C44, by material and method

### pyrite-type RuO2
| source | value | notes |
|---|---|---|
| DFT (PBEsol) | 176.1 GPa | calculated |
| DFT (r2SCAN) | 176.9 GPa | calculated |
| DFT-LDA | 187.8 GPa | calculated |
| experiment | 144 GPa | Brillouin scattering |

### 2H-MoTe2
| source | value | notes |
|---|---|---|
| r2SCAN+rVV10 | 18.1 GPa | calculated |
| DFT-LDA | 26.26 GPa | calculated |
| rev-vdW-DF2 | 20.7 GPa | calculated |
| experiment | 25 GPa | Raman interlayer shear mode frequencies |

### fresnoite (Ba2TiSi2O8)
| source | value | notes |
|---|---|---|
| DFT (r2SCAN) | 25.6 GPa | calculated |
| experiment | 33 GPa | fresnoite, 298 K, constant electric field |

### hexagonal GeO2
| source | value | notes |
|---|---|---|
| rigid-ion Morse (force field) | 19.76 GPa | calculated |
| DFT-LDA | 25.33 GPa | calculated |
| DFT (r2SCAN) | 34.63 GPa | calculated |
| experiment | 37 GPa | single crystal, Brillouin scattering |
| experiment | 38.6 GPa | single crystal, Brillouin scattering |